We ran HSE06 on HgZn2CdSSe3 (Cm) and found that its lowest optical phonon at the zone centre (negative if imaginary) is 30.29 cm⁻¹.
We ran r²SCAN on Ag2 Cl3 K1 (Immm, no. 71) and found that its density is 3.938 g/cm³, its mean distance to the nearest neighbour is 2.731 Å, its lattice constant a is 3.997 Å, its lattice constant b is 5.482 Å, its lattice constant c is 13.90 Å and its mean distance from the K site to its 8 nearest neighbours is 3.322 Å.
When Au2 Sr1 Y1 Zn2 (C2/m, no. 12) is calculated with HSEsol, the density of states within about 0.4 eV of the Fermi level is 0.547 states/eV per atom.
When FeSi-type rhenium monosilicide is calculated with r²SCAN, the volume is 14 Å³ per atom. Experiment gives it a volume of 13.61 Å³/atom (diffraction).
We ran HSEsol on Zr3Al (Pmmn) (on the lattice of Zr3Sn) and found that its computed band gap is 0.0 eV. Experimentally, unstrained Zr3Al (Pm-3m) has a band gap of 0 eV (a metal, no gap).
When As2 B5 P1 Sb2 (Imm2, no. 44) is calculated with PET-OMat-S (machine-learned potential), the lowest optical phonon at the zone centre (negative if imaginary) is 108.7 cm⁻¹, the mean lattice thermal conductivity at 300 K is 140.3 W/(m K) and the mean lattice thermal conductivity at 300 K with a single isotope of each element is 162.8 W/(m K).
When iron monoboride (Cmcm, no. 63) ((001) in-plane biaxial strain of +1.2%) is calculated with PBEsol, the lowest optical phonon at the zone centre (negative if imaginary) is 224.0 cm⁻¹.
We ran PBEsol on Ga1 Rh4 Sc2 Zn1 (P4/mmm, no. 123) and found that its density of states within about 0.2 eV of the Fermi level is 0.325 states/eV per atom, its shear modulus (Hill average) is 78.55 GPa, its Young's modulus (Hill average) is 205.5 GPa, its elastic constant C11 is 289.2 GPa, its elastic constant C12 is 114.5 GPa and its elastic constant C13 is 132.3 GPa.
When cadmium cyanamide (I-42d, no. 122) is calculated with PBEsol (remark: doubtful), the lattice thermal conductivity along the c axis at 300 K is 2.399 W/(m K).
When KSc2NbO6 (R3) is calculated with MACE-MPA-0 (machine-learned potential), the shear modulus (Hill average) is 53.42 GPa, the Young's modulus (Hill average) is 137.9 GPa, the elastic constant C11 is 212.5 GPa, the elastic constant C12 is 92.59 GPa, the elastic constant C13 is 53.05 GPa and the elastic constant C33 is 178.6 GPa.
We ran r2SCAN+D3(BJ)-ATM on LiZrPdGa (I-4m2) and found that its highest zone-centre vibration of the computed cell is 410.1 cm⁻¹.
When Bi1 Cd1 I1 S2 (C2/m, no. 12) (with the lattice vectors of MgBiS₂I) is calculated with DD-r2SCANH, the computed band gap is 2.6 eV.